Simulation summary

Cd₂STe₃Zn₂ (space group #6) by WC => calculated energy gap 0.0 eV
CoAuAgIn2 (space group P3m1) by HISS (remark: doubtful: the cell isn't fully relaxed) => calculated energy gap 0.0 eV
Ag₂BaS₄Sn (space group #23), uniaxial [010] strain of -2.4% by r2SCAN+D3(BJ) => calculated energy gap 0.8 eV; vs experimental value: unstrained Ag2BaS4Sn (I222): band gap = 1.77 eV (powder, UV-Vis-NIR diffuse reflectance)
Si₂Sn (space group #141), (110) plane strained biaxially by +1.6%, remaining dimensions unchanged by PBEsol0 => calculated energy gap 1.2 eV
Ga₂NP (space group #26) by LDA => calculated energy gap 0.2 eV
Cl₃H₃S₃TiZr₂ (space group #8) by DD-r2SCANH => calculated energy gap 2.6 eV
GaAl2BN4 (space group P3m1) by r2SCAN50 => calculated energy gap 7.8 eV
Mg4SeTe3 (space group Cmmm) by HSE06 => calculated energy gap 0.9 eV
AgAl₄Mg (space group #12), (001) plane strained biaxially by +2.4%, remaining dimensions unchanged by HSE06 => calculated energy gap 0.0 eV
rock-salt NaBr (space group Fm-3m), at 6 GPa by HSE06@PBE => calculated energy gap 6.0 eV; vs experimental value: NaBr (NaCl structure, Fm-3m) at ambient pressure: band gap = 7.5 eV
At₄Cl₃FSr₄ (space group #121) by DD-r2SCANH => calculated energy gap 5.2 eV
antimony selenoiodide (space group #186) by rev-vdW-DF2 => calculated energy gap 1.2 eV; vs experimental value: SbSeI (Pnma): band gap = 1.66 eV
NbO₆ScSr₂ (space group #148), at the lattice parameters of Sr₂ScBiO₆ by LC-ωPBE => calculated energy gap 10.0 eV
3R-WS2 (space group R3m), +1.2% biaxial strain in the (0001) plane by HLE16 => calculated energy gap 1.1 eV; vs experimental value: unstrained WS2 (3R, R3m): optical gap = 2.07 eV
LaIrP (space group I41md) by HSE12s => calculated energy gap 0.0 eV; vs experimental value: band gap = 0 eV (a metal, no gap)
MoSi₂Ti₃ (space group #42), +2% strain along the [010] axis, no transverse cell relaxation by r2SCAN+SOC => calculated energy gap 0.0 eV